In the lab, ThN (Fm-3m) shows a work function of 3.1 eV. r²SCAN gives the (001) surface of rock-salt ThN [Fm-3m] (15.4 Å film) a work function φ of 2.31 eV. SevenNet-0 (machine-learned potential) predicts that Y3LuSc4In4O2 [Amm2] has a Hill-averaged shear modulus GH of 18.71 GPa, a modulus of elasticity (Hill average) of 51.79 GPa, a Γ-point frequency of the computational cell's topmost phonon branch of 326.7 1/cm, a ΔE_mix vs. I4/mmm Y2Sc2In2O and I4/mmm Lu2Sc2In2O of -4.009 meV atom⁻¹, a Hill-averaged Poisson ratio of 0.384 and a longitudinal wave speed cL in a polycrystal of 4.144 km s⁻¹. vdW-DF3-opt2 gives Ca2TeCl2 [P-3m1] a compression modulus of 39 GPa. GGA-PBEsol gives AlCu11 [P-62m] (remark: doubtful) a density of states N(E) averaged over approximately EF ± 0.4 eV of 0.285 states/eV per atom. HSE06 predicts that InZr2 (001) [C2/m] (13.8 Å thick) has a work function φ of 3.56 eV. Experiment gives GeS0.5Se0.5 (alloy, Pnma) an ionisation energy of 5.6 eV (XPS). HSE06@PBE gives a 2D sheet of ordered GeS0.5Se0.5 [Pmc2_1] (thickness 1 layer) a VBM depth below vacuum of 4.87 eV. When AgDySb2 (P4/nmm) is measured, the saturation moment per atom is 2.525 μB (in a saturating field, in the basal plane, 2 K, magnetisation). GGA-PBEsol gives AgDySb2 [P4/nmm] a magnetic moment of 1.17 μB/atom. HSE03 gives AlPdSr2 (11-20) [R3m] (17.4 Å thick) a work function φ of 2.90 eV. HSE03 predicts that the (010) surface of NbRh [P21/m] (13.6 Å film) has a work function φ of 4.49 eV. HSE06 predicts that Mn4WNb5 (101) [P4/mmm] (6.0 Å thick) (remark: doubtful: it includes the strain energy of another functional's geometry) has a specific surface energy of 3.50 J/m². r²SCAN gives v_Al⁰ (site 1 of 3) in Al5Ti [Cmmm] (simulation box of 36 atoms) a density of states N(E) averaged over approximately EF ± 0.4 eV of 0.543 states/eV per atom. vdW-DF gives W2P3 (001) [C2/m] (7.6 Å thick) (remark: doubtful: it includes the strain energy of another functional's geometry) a specific surface energy of 1.63 J/m².